DFT results

When In<sub>5</sub>GaSb<sub>6</sub> in P3m1, no. 156 is calculated with PET-OMat-S (machine-learned potential), the volume is 36 Å³ per atom.

When AlB2-type YB<sub>2</sub> (-1% uniaxial deformation along [11-20]) is calculated with PET-MAD-S 1.6 (machine-learned potential), the volume is 12 Å³ per atom. In the lab, unstrained YB2 (P6/mmm) shows a volume of 11.98 Å³/atom (diffraction).

When Pb<sub>2</sub>SnTiO<sub>6</sub> in P4mm, no. 99 is calculated with LDA, the volume is 13 Å³ per atom.

We ran SevenNet-l3i5 (machine-learned potential) on CuZnSSe in P3m1, no. 156 ((10-10)-plane biaxial strain: +1%) and found that its volume is 21 Å³ per atom.

We ran PBEsol on Pt<sub>2</sub>Si in P6<sub>3</sub>/mmc, no. 194 and found that its volume is 15 Å³ per atom. In experiments on Pt2Si (I4/mmm), the volume is 15.49 Å³/atom (diffraction).

We ran r²SCAN on Re2AgGa in P4/mmm (at 4 GPa) and found that its volume is 15 Å³ per atom.

We ran GFN1-xTB (tight binding) on Si<sub>2</sub>CGe in R3m, no. 160 ((0001)-plane biaxial strain: +4.5%) and found that its volume is 19 Å³ per atom.

We ran TPSS on L12 PtNi<sub>3</sub> in Pm-3m, no. 221 (6 GPa) and found that its volume is 12 Å³ per atom.

We ran r²SCAN on β-Zn<sub>2</sub>V<sub>2</sub>O<sub>7</sub> (-2.4% uniaxial deformation along [100]) and found that its volume is 12 Å³ per atom. Experimentally, unstrained Zn2V2O7 (C2/m) has a volume of 12.71 Å³/atom (diffraction).

When TlCl in Cmcm (+1% biaxial strain in the (100) plane) is calculated with PET-OMat-S (machine-learned potential), the volume is 34 Å³ per atom. In experiments on unstrained TlCl (Pm-3m), the volume is 29.68 Å³/atom (diffraction).

We ran PBE on Si2CO6 in C2 and found that its volume is 11 Å³ per atom.

We ran MACE-MPA-0 (machine-learned potential) on ordered CuS<sub>0.6</sub>Se<sub>0.4</sub> in R3m, no. 160 and found that its volume is 19 Å³ per atom.

When AuSbSSe in R3m, no. 160 (4 GPa) is calculated with MACE-MPA-0 (machine-learned potential), the volume is 27 Å³ per atom.

When delafossite LuAgO2 in R-3m (at 1.5 GPa) is calculated with r²SCAN, the volume is 16 Å³ per atom.

When TaSi<sub>2</sub>C<sub>3</sub> in Cm, no. 8 is calculated with PET-OMat-S (machine-learned potential), the volume is 13 Å³ per atom.

When ordered Hf<sub>0.5</sub>Zr<sub>0.25</sub>Ti<sub>0.25</sub>N in P2/m, no. 10 is calculated with PET-OMat-S (machine-learned potential), the volume is 11 Å³ per atom.

When hexagonal Laves phase NbCr<sub>2</sub> is calculated with PBEsol, the volume is 13 Å³ per atom. In experiments on NbCr2 (Fd-3m), the volume is 14.13 Å³/atom (diffraction).

When GeTiCSn in Pmm2 is calculated with PBEsol, the volume is 19 Å³ per atom.

We ran PET-OMat-S (machine-learned potential) on CrPdOSe in Pm, no. 6 (remark: doubtful: it relaxed to a cell whose proportions differ from the given one's by over 8%) and found that its volume is 16 Å³ per atom.

When InP (+1.5% uniaxial deformation along [110]) is calculated with GFN1-xTB (tight binding), the volume is 27 Å³ per atom. Experimentally, unstrained InP (F-43m) has a volume of 25.27 Å³/atom (diffraction).

When BaCoSO in Cmcm, no. 63 (+2.25% uniaxial deformation along [010]) is calculated with PBEsol, the volume is 18 Å³ per atom.

We ran PBE on AuCuBr2 in R3m (at 1.5 GPa) and found that its volume is 25 Å³ per atom.

We ran MACE-MPA-0 (machine-learned potential) on Ba<sub>3</sub>HfTi<sub>2</sub>O<sub>9</sub> in P4mm, no. 99 and found that its volume is 14 Å³ per atom.

We ran PBEsol on Ga3P2Sb in P3m1 and found that its volume is 23 Å³ per atom.

When YTaO4 in P-4m2 (at 2.5 GPa) is calculated with AM05, the volume is 11 Å³ per atom. In the lab, YTaO4 (P2/c) at ambient pressure shows a volume of 12.21 Å³/atom (diffraction).

When GeSiO4 in P21 (-1.5% biaxial strain in the (001) plane) is calculated with PET-OMat-S (machine-learned potential), the volume is 15 Å³ per atom.

When Al<sub>2</sub>NP in P3m1, no. 156 (5 GPa) is calculated with r²SCAN, the volume is 14 Å³ per atom.

When AlB<sub>3</sub>P<sub>4</sub> in P-43m, no. 215 (+0.5% uniaxial deformation along [111]) is calculated with GFN1-xTB (tight binding), the volume is 14 Å³ per atom.

When ZnGeCSe in I2<sub>1</sub>2<sub>1</sub>2<sub>1</sub>, no. 24 ((100)-plane biaxial strain: +1.5%) is calculated with PBEsol, the volume is 17 Å³ per atom.

We ran PBE on MnFe<sub>2</sub>Ni<sub>2</sub> in P4/mmm, no. 123 (-0.75% uniaxial deformation along [001]) (remark: doubtful) and found that its volume is 11 Å³ per atom.

When Ti<sub>5</sub>RuAlC<sub>3</sub> in R3m, no. 160 (+2% uniaxial deformation along [0001]) is calculated with LDA, the volume is 12 Å³ per atom.

When CoNi<sub>4</sub>Si<sub>10</sub> in I4/mmm, no. 139 ((001)-plane biaxial strain: +2%) is calculated with PET-OMat-S (machine-learned potential), the volume is 13 Å³ per atom.